crystal, space group, system, method, remark, volume per atom [Å3/atom], observed
tetragonal Mo7 Ti1, "P4/mmm, No. 123", "(001) biaxial strain, ε = -1%", PET-OMat-S (machine-learned potential), -, 15.6, -
tetragonal Cu1 La1 Sc2, "P4mm, No. 99", -, PBEsol, -, 23.1, -
9R-BaRuO3, R-3m, -, AM05, -, 13.6, volume 13.78 Å³/atom (diffraction)
triclinic S3 Se1, "P1, No. 1", -, PBEsol+D3(BJ), -, 22.5, -
rhombohedral Fe1 K1 O6 Y2, "R3̄, No. 148", -, PBEsol, -, 13.8, -
orthorhombic Ga1 O1, "Immm, No. 71", pressurized to 8 GPa, GFN1-xTB (tight binding), doubtful: it relaxed to a cell whose proportions differ from the given one's by over 8%, 13.3, -
rhombohedral Ga7 P5 Sb2, "R3m, No. 160", -, GFN1-xTB (tight binding), -, 24.2, -
orthorhombic As1 B2 N1, "Pmn2₁, No. 31", -, HSEsol, -, 9.3, -
tetragonal Ca1 Lu1 S2, "P4/mmm, No. 123", -, r2SCAN, -, 20.7, -
orthorhombic Ca2 F1 P1, "Pmmn, No. 59", "(001) biaxial strain, ε = +3%", r2SCANh, -, 21.8, -
rock-salt SiC, -, -, LDA, -, 8.1, SiC (R3m): volume 10.36 Å³/atom (diffraction)
tetragonal SiS₂, "I4̄2d, No. 122", "(001) biaxial strain, ε = -0.8%", PET-OMat-S (machine-learned potential), -, 23.1, unstrained SiS2 (I-42d): volume 21.34 Å³/atom (diffraction)
Co3ZnAl2, P4/mmm, -, PBEsol, -, 11.2, -
tetragonal Br4 Li2 Zn1, "P4̄2m, No. 111", -, r2SCAN+D3(BJ), -, 26.3, Br4 Li2 Zn1 (Pnma): volume 24.79 Å³/atom (diffraction)
monoclinic Ga3 In3 P4 Sb2, "Cm, No. 8", -, PET-OMat-S+D3(BJ) (machine-learned potential), -, 25.4, -
monoclinic Ag2 Ge1 Hg1 S2 Te2, "C2, No. 5", -, MACE-MPA-0 (machine-learned potential), -, 28.3, -
tetragonal Ti1 Zn1 Zr2, "P4₂/mmc, No. 131", -, r2SCAN+SOC, -, 19.2, -
tetragonal Ag1 In3 Sb2 Te2, "P4̄m2, No. 115", -, optB86b-vdW, -, 34.8, -
orthorhombic Hg3 S2 Te2 Zn1, "Pmm2, No. 25", "(001) biaxial strain, ε = -2.4%", PBEsol, -, 27.6, -
trigonal Al1 C1 N1 Si1, "P3m1, No. 156", -, PET-OMAD-S+D3(BJ) (machine-learned potential), -, 10.2, -
As4O7, P-1, -, r2SCAN+D3(BJ), -, 12.9, -
Rb2PdO2, Immm, -, TM, -, 17.7, -
Mg2LaHgP3, P63/mmc, -1.2% uniaxial strain along [11-20], CHGNet 0.3.0 (machine-learned potential), -, 24.0, -
tetragonal Be1 Mg3 Se4, "I4̄2m, No. 121", -, PBEsol+D3(BJ), -, 22.8, -
rhombohedral B4 C1 Cl6 O1, "R3m, No. 160", pressurized to 1.5 GPa, r2SCAN+D3(BJ)-ATM, -, 19.3, "B4 C1 Cl6 O1 (R3m) at ambient pressure: volume 22.69 Å³/atom (292 K, diffraction)"
monoclinic Br1 Fr2 I3 Tl2, "Pm, No. 6", -, PBEsol, -, 47.1, -
hexagonal Ca1 Ga1 Ge1 Rh3, "P6̄m2, No. 187", -, HSE06, -, 17.1, -
AlGaSbBi, I212121, -, r2SCAN, -, 30.6, -
trigonal Cd2 Mg1 O3, "P3̄m1, No. 164", -, N12, -, 11.7, -
rhombohedral La1 O2 Sc1, "R3̄m, No. 166", pressurized to 12 GPa, PBEsol, -, 17.3, -
tetragonal Al2 As3 Ga4 P3, "P4̄m2, No. 115", +3% uniaxial deformation along [100], GFN1-xTB (tight binding), -, 22.8, -
orthorhombic Ca1 Cs1 Cu1 Se2, "Cmme, No. 67", -, r2SCAN, -, 33.6, -